DFT results

- mixed-valence perovskite AuCsBr3, compare: elements: DFT-PBE bandgap (GGA-PBE) 0.76 eV; vs experimental value: optical gap 1.6 eV (distorted perovskite, optical reflectivity)
- K$_8$Li$_8$Cd$_3$S$_{11}$ in I-4m2, no. 119, compare: mixture: DFT-PBE bandgap (GGA-PBE) 1.37 eV
- Nb2AlC MAX phase in P63/mmc, compare: mixture: DFT-PBE bandgap (GGA-PBE) 0.00 eV; vs experimental value: band gap 0 eV (a metal, no gap)
- NbNi$_5$Te$_2$ in I4/mmm, no. 139, compare: mixture: DFT-PBE bandgap (GGA-PBE) 0.00 eV
- VO in Pmmn, no. 59, compare: mixture: DFT-PBE bandgap (GGA-PBE) 0.54 eV
- ThNi$_5$ in P6/mmm, no. 191, compare: unasked: DFT-PBE bandgap (GGA-PBE) 0.00 eV; vs experimental value: band gap 0 eV (Haucke compound, a metal, no gap)
- BaBe(OH)$_4$ in I4cm, no. 108, compare: mixture: DFT-PBE bandgap (GGA-PBE) 4.46 eV
- Mg(OH)2 in Fdd2, compare: structure: DFT-PBE bandgap (GGA-PBE) 4.86 eV
- Nb$_3$CN$_2$ in P6$_3$/mcm, no. 193, compare: mixture: DFT-PBE bandgap (GGA-PBE) 0.00 eV
- ZrTi$_2$Si$_6$ in Cmcm, no. 63, compare: mixture: DFT-PBE bandgap (GGA-PBE) 0.00 eV
- Cs4MnS4 in P-1, compare: mixture: DFT-PBE bandgap (GGA-PBE) 1.33 eV